Within MACE-MPA-0 (machine-learned potential), B2 TiCu is found to have a formation energy from the elements of -0.05 eV atom⁻¹. As measured, TiCu (P4/nmm) has a formation enthalpy of -19.2 kJ/mol (powder, high-temperature calorimetry). Within r²SCAN+D3(BJ), ZrSe2 in P42/nmc is found to have a formation energy from the elements of -1.30 eV atom⁻¹. Re3Mn3Pt2 in P-6m2 was studied in PBEsol, where its formation energy from the elements equals -0.18 eV atom⁻¹. IrPdNi2Si4 in Pm was studied in PBEsol, where its formation energy from the elements equals -0.64 eV atom⁻¹. ordered Zn0.875Cd0.125S in P3m1 was studied in MACE-MPA-0 (machine-learned potential), where its formation energy from the elements equals -0.78 eV atom⁻¹. TiMoRu3Co3 in P-4m2 was studied in LDA (remark: doubtful: it includes the strain energy of another functional's geometry), where its formation energy from the elements equals -0.16 eV atom⁻¹. ZrSiC2 in Cm was studied in LDA, where its formation energy from the elements equals -0.12 eV atom⁻¹. ordered Sc0.25In0.25Al0.5N in P1 (ordered P1 structure with 67% unlike-atom pairs) was studied in PBE, where its formation energy from the elements equals -1.03 eV atom⁻¹. Within PET-OMAD-S (machine-learned potential), r-BN in R3m (remark: doubtful: it includes the strain energy of another functional's geometry) is found to have a formation energy from the elements of -1.36 eV atom⁻¹. Experiment gives it a formation enthalpy of -247.6 kJ/mol, or -1.283 eV/atom (r-BN (rhombohedral), 298 K, derived from measured w-BN to r-BN transformation enthalpy, transformation enthalpy calorimetry). Within SevenNet-0 (machine-learned potential), YScTe2 in R-3m is found to have a formation energy from the elements of -1.28 eV atom⁻¹. PbFeCO2 in P4/mmm was studied in PBE, where its formation energy from the elements equals 0.01 eV atom⁻¹. Within LDA, ordered Ba0.5Sr0.5RuO3 in Imm2 (remark: doubtful: it includes the strain energy of another functional's geometry) is found to have a formation energy from the elements of -2.10 eV atom⁻¹. Within PBEsol, TiNbO4 in Cmmm is found to have a formation energy from the elements of -2.89 eV atom⁻¹. Within PBE, Hf2ZrSiO8 in Pmm2 (remark: doubtful: it includes the strain energy of another functional's geometry) is found to have a formation energy from the elements of -2.98 eV atom⁻¹. WSn3Se8 in P-3m1 was studied in LDA (remark: doubtful: it includes the strain energy of another functional's geometry), where its formation energy from the elements equals -0.22 eV atom⁻¹. Within r²SCAN+rVV10, ordered SnS1.5Se0.5 in Cm (ordered Cm structure with 33% unlike-atom pairs) is found to have a formation energy from the elements of -0.56 eV atom⁻¹. GeTe in P63/mmc was studied in r2SCAN (remark: doubtful: it includes the strain energy of another functional's geometry), where its formation energy from the elements equals 0.08 eV atom⁻¹. Measurements on GeTe (R3m) find a formation enthalpy of -7.8 kcal/mol (298 K). Within PBEsol, FeSb2 in Pnnm is found to have a formation energy from the elements of -0.07 eV atom⁻¹. Experimentally, it has a formation enthalpy of -15.1 kJ/mol (298 K). Within PBE+D3, ordered Sn0.75Ge0.25Te2 in P2/m is found to have a formation energy from the elements of -0.11 eV atom⁻¹. Co2GaO4 in I41/amd was studied in PBE+U, where its formation energy from the elements equals -1.62 eV atom⁻¹. Within PET-MAD-S 1.6 (machine-learned potential), AuBS2 in Pmc21 (remark: doubtful: it includes the strain energy of another functional's geometry) is found to have a formation energy from the elements of -0.11 eV atom⁻¹. Within PET-OMAD-S (machine-learned potential), BaMgSi in P4/nmm is found to have a formation energy from the elements of -0.41 eV atom⁻¹. Within WC, Ge2TiSnO6 in P4mm (remark: doubtful: it includes the strain energy of another functional's geometry) is found to have a formation energy from the elements of -1.77 eV atom⁻¹. CaTiO2S in P4/mmm was studied in PBEsol, where its formation energy from the elements equals -2.63 eV atom⁻¹.